Simulation summary

Crystal & Symmetry & Case & Theory & Remark & Calculated bandgap energy [eV] & measured \\
\hline
AlPaO$_4$ & I4$_1$/a & - & DFT-HSE06 & - & 4.6 & - \\
K$_2$NaAlO$_3$ & C2/m & - & DFT-HSE06 & - & 4.7 & - \\
C15 ZrFe$_2$ & - & - & DFT-r2SCAN & - & 0.0 & - \\
PdPtBe$_2$ & Fm-3m & - & DFT-PBE & - & 0.0 & - \\
Eu$_2$H$_3$I & P-3m1 & - & DFT-r2SCAN & - & 0.3 & - \\
α-PtO2 & P-3m1 & - & DFT-HSE06 & - & 3.0 & PtO2 (P-3m1): band gap = 1.3 eV (film, optical) \\
NiP2 & Pnnm & no spin & DFT-r2SCAN & - & 0.0 & NiP2 (C2/c): optical gap = 0.73 eV (298 K) \\
Tb$_3$CuSnS$_7$ & P6$_3$ & - & DFT-HSE06 & 4f levels left out & 2.6 & - \\
dicalcium silicate & P2$_1$/c & - & DD-r2SCANH & - & 8.1 & - \\
WZ aluminum arsenide & - & - & HSE06+D3 & - & 2.4 & AlAs (phase not stated): band gap = 2.24 eV (4 K) \\
calcium hydroxide & Pnma & - & DFT-HSE06 & - & 6.3 & - \\
Tl$_7$Sm$_6$InSe$_{14}$ & R-3 & - & DFT-HSE06 & 4f levels left out & 1.0 & - \\